First-principles data

KLaI$_4$ in #123
functional: BEEF-vdW
hole effective mass (harmonic mean over directions): 0.759 m_0
arithmetic mean of the Voigt and Reuss shear moduli: 6.96 GPa
isotropic Young's modulus in the Voigt–Reuss–Hill (VRH) scheme: 18.50 GPa
second-order elastic constant C$_{11}$: 33.58 GPa
second-order elastic constant C$_{12}$: 23.59 GPa

RuCo$_2$NiGe$_2$ in #156, with the lattice vectors of RuCo$_2$NiSi$_2$
functional: PBEsol
mean distance to the closest neighbouring atom: 2.360 angstrom
avg. NN distance at the Ge site (14 neighbors): 2.602 angstrom

Ta$_3$W$_3$Mo$_2$ in #71, uniaxial strain ε = +1.2% along [001]
functional: HISS
calculated band-gap energy: 0.0 eV

Ti$_3$Bi$_2$Sb in #63
functional: PBEsol
θ$_D$ from the mean sound velocity: 298.7 K

Ni$_3$Ir$_2$Co$_5$ in #156
functional: PET-OMat-S (machine-learned potential)
arithmetic mean of the Voigt and Reuss shear moduli: 99.72 GPa
isotropic Young's modulus in the Voigt–Reuss–Hill (VRH) scheme: 258.2 GPa
second-order elastic constant C$_{11}$: 372.8 GPa
second-order elastic constant C$_{12}$: 152.6 GPa
second-order elastic constant C$_{13}$: 119.4 GPa
second-order elastic constant C$_{33}$: 360.6 GPa

WRu6Ti5 in Cmmm
functional: LDA
remark: doubtful: it includes the strain energy of another functional's geometry
E$_f$: -0.6 eV per atom

TaAlW$_2$Mo$_2$ in #139
functional: LDA
V/N: 15 Å3/atom

Sc5SiS4 in I4/m
functional: rMS-RPBEl
calculated band-gap energy: 0.0 eV

FeTi$_2$Ga$_2$ in #127
functional: PET-OMat-S (machine-learned potential)
V/N: 15 Å3/atom

Pb$_3$TaSn$_2$O$_9$ in #164
functional: MVS
electronic density of states near the Fermi level (within about 0.4 eV): 0.274 states/eV per atom

ZnCrO$_2$ in #65
functional: HSE06
calculated band-gap energy: 1.8 eV

PtSSe in R3m, R3m order with 50% unlike pairs
functional: PET-OMat-S (machine-learned potential)
remark: doubtful: it includes the strain energy of another functional's geometry
energy measured from that of the R$\bar{3}$m ordering with an unlike-pair fraction of 25%: -4.725 meV per atom

HfSn$_2$Se$_6$, free-standing 2D crystal, with the lattice vectors of HfSn$_2$S$_6$
functional: r²SCAN+rVV10
calculated band-gap energy: 0.6 eV

B8P6SbAs in Amm2, -1.2% uniaxial strain along [001]
functional: GFN1-xTB (tight binding)
V/N: 13 Å3/atom

PdAu in #74
functional: vdW-DF-C09
remark: doubtful: the k-mesh, or the interpolation on it, may be too coarse
electronic density of states near the Fermi level (within about 0.4 eV): 0.878 states/eV per atom

Sr$_2$In$_6$Sn in #164
functional: MS-PBEl
E$_f$: -0.4 eV per atom

Mn2GeCl6 in C2/m, on the lattice of Mn2GeBr6
functional: LDA
net magnetic moment μ: 1.1 μB/atom

Nb$_2$RuCo$_3$ in #166, +3% biaxial (0001) strain at constant perpendicular cell length
functional: r2SCAN
remark: doubtful
total energy per atom referenced to zero strain: 39.15 meV per atom

BaCaSbH in P63mc
functional: PBEsol+D3
calculated min. direct gap: 1.617 eV

PtNi$_3$S$_6$ in #146
functional: rVV10
electronic density of states near the Fermi level (within about 0.2 eV): 0.612 states/eV per atom

tetrabromosilane in #15, 8 GPa
functional: r2SCAN
remark: doubtful
hole effective mass (harmonic mean over directions): 1.232 m_0

CdGaPTe in R3m
functional: PBEsol
E$_f$: -0.2 eV per atom

Pd$_3$NiAu$_2$ in #123, with the lattice vectors of Pd$_3$NiCu$_2$
functional: r2SCAN
net magnetic moment μ: 0.2 μB/atom

zinc tantalate in #5, -1.2% (001) biaxial strain
functional: PBEsol
remark: doubtful
hole effective mass (harmonic mean over directions): 1.982 m_0

Hf$_2$SiNi$_4$Ge$_4$ in #71
functional: PBEsol
θ$_D$ from the mean sound velocity: 365.4 K

Cu$_7$Ag$_2$ in #162
functional: BEEF-vdW
V/N: 14 Å3/atom

cadmium metasilicate in #167
functional: mBEEF
V/N: 9 Å3/atom
experiment: CdSiO3 (P21/c): volume 12.62 Å³/atom (293 K, diffraction)

Zr$_4$RhMn in #97
functional: r2SCAN
calculated band-gap energy: 0.0 eV

MoPt$_2$Cu in #139
functional: MACE-MPA-0 (machine-learned potential)
V/N: 14 Å3/atom

TaRhCoPt in #47, +1% strain along the [001] axis, no transverse cell relaxation
functional: r²SCAN-L
net magnetic moment μ: 0.2 μB/atom

ZrTi3Ni4In2Sb2 in C2
functional: PBEsol
E$_f$: -0.5 eV per atom

HfNi6Ge6 in P6/mmm
functional: PBEsol+DMFT
calculated band-gap energy: 0.0 eV